Compound & Symmetry & Case & Functional & Remark & Result & measured \\
\hline
PtLa$_2$O$_4$ & No. 139 & - & PET-OMat-S (machine-learned potential) & - & mean atomic volume 15.4 Å³ per atom & - \\
GaAl3SbPAs2 & Imm2 & Imm2 order with 100% unlike pairs & PET-MAD-S 1.6+D3(BJ) (machine-learned potential) & - & formation energy -0.46 eV/atom & - \\
RuHf$_2$Ge & No. 11 & - & r2SCAN meta-GGA & - & formation energy -0.66 eV/atom & - \\
Mg3CdN2O & P4/mmm & - & TM & - & calculated band-gap energy 0.00 eV & - \\
NbTaHfN$_3$ & No. 156 & - & r2SCAN meta-GGA & - & mean atomic volume 11.0 Å³ per atom & - \\
AlMnLa$_3$S$_7$ & No. 173 & AFM stacking of FM (0001) layers & r2SCAN meta-GGA & - & magnetic moment per atom 0.00 μB per atom & - \\
Pd$_4$CoY$_5$ & No. 123 & - & DFT (PBEsol) & - & magnetic moment per atom 0.07 μB per atom & - \\
cubic perovskite MnTlF$_3$ & - & -2% [001] uniaxial strain & HSE06 hybrid DFT & - & highest spin moment of any atom 4.616 Bohr magnetons & unstrained MnTlF3 (Pm-3m): ordered moment 4.9 μB (for Mn, neutron powder diffraction) \\
Au$_4$Pd$_3$ & No. 71 & - & DFT (PBEsol) & - & mean atomic volume 15.9 Å³ per atom & - \\
Sn$_2$TiMnGd & No. 119 & - & mBEEF & not the ground state; doubtful: it includes the strain energy of another functional's geometry & formation energy -0.36 eV/atom & - \\
Sr$_9$Te$_2$SeC$_9$ & No. 189 & using the Ca$_9$Te$_2$SeC$_9$ cell parameters & r2SCAN meta-GGA & - & calculated band-gap energy 1.17 eV & - \\
Al$_3$Co$_3$NbTi & No. 25 & - & PET-OMat-S (machine-learned potential) & - & lowest zone-center optical phonon frequency (negative if imaginary) 31.86 cm⁻¹ & - \\
In$_4$Al$_4$Cr$_3$ & No. 8 & - & PET-OMat-S (machine-learned potential) & not the ground state; doubtful: it relaxed to a cell whose proportions differ from the given one's by over 8% & formation energy 0.22 eV/atom & - \\
NiPt$_4$Co$_2$Fe & No. 10 & -1% (100) biaxial strain & DFT (PBEsol) & - & magnetic moment per atom 1.07 μB per atom & - \\
HgCdMg$_2$Te$_4$ & No. 82 & -3% (001) biaxial strain & HSE06 hybrid DFT & - & mean atomic volume 33.7 Å³ per atom & - \\
Zn$_5$HgSTe$_3$Se$_2$ & No. 6 & - & r2SCAN meta-GGA & - & mean atomic volume 26.0 Å³ per atom & - \\
Mo5Fe3 & Cmmm & - & MACE-MPA-0 (machine-learned potential) & - & mean atomic volume 14.2 Å³ per atom & - \\
Pd$_6$In$_2$B & No. 225 & - & PET-MAD-S 1.6 (machine-learned potential) & - & aggregate compressional wave velocity V$_P$ 4.534 km/s; shear sound speed (polycrystalline) 2.209 km/s; Debye temperature Θ$_D$ from the average sound velocity 298.7 K & - \\
Pt$_7$Ti & No. 187 & - & DFT (PBEsol) & without LO-TO splitting & highest Γ-point phonon frequency 190 cm⁻¹ & - \\
SrAsF & No. 63 & - & vdW-DF3-opt2 & - & mean atomic volume 20.7 Å³ per atom & - \\
TiHf$_2$S$_6$ & No. 162 & - & rev-vdW-DF2 & - & formation energy -1.63 eV/atom & - \\
Sn$_2$SiSe$_3$S & No. 8 & Cm ordering, 39% unlike pairs & r2SCAN meta-GGA & - & calculated band-gap energy 0.86 eV & - \\
RuMoNb$_6$ & No. 47 & - & HSE06 hybrid DFT & - & calculated band-gap energy 0.00 eV & - \\
Hg$_4$Cd$_2$S$_3$Se$_3$ & No. 8 & -2.4% (100) biaxial strain & PET-MAD-S 1.6 (machine-learned potential) & - & mean atomic volume 27.3 Å³ per atom & - \\
Pb2SnS2Te & P3m1 & - & DFT (PBEsol) & - & formation energy -0.45 eV/atom & - \\
Ni2Co3Ru5 & Amm2 & Amm2 order with 50% unlike pairs & OFR2 & doubtful: it includes the strain energy of another functional's geometry & relative energy taking the Amm2 atomic ordering with 60% unlike-species pairs as zero 12.73 meV/atom & - \\
ordered V$_3$W$_{0.5}$Mo$_{0.5}$ & No. 123 & - & DFT (PBEsol) & - & average DOS within approximately ±0.2 eV of the Fermi level 1.403 states/eV per atom & - \\
ScBiO2 & R-3m & on the lattice of LuBiO2 & DFT (PBEsol) & - & average DOS within approximately ±0.2 eV of the Fermi level 0.126 states/eV per atom & - \\
Zn$_2$CdMgO$_4$ & No. 156 & - & r2SCAN+rVV10 & - & calculated band-gap energy 0.95 eV & - \\
YLaO$_3$ & No. 187 & +1.6% (0001) biaxial strain & DFT-LDA & - & mean atomic volume 20.3 Å³ per atom & - \\
Hg$_7$O$_3$Cl$_2$ & No. 57 & - & DFT-LDA & doubtful: it relaxed to a cell whose proportions differ from the given one's by over 8% & mean atomic volume 21.0 Å³ per atom & volume 22.09 Å³/atom (diffraction) \\
BiAgSr$_2$ & No. 221 & - & MS2 & doubtful: it includes the strain energy of another functional's geometry & formation energy -0.54 eV/atom & - \\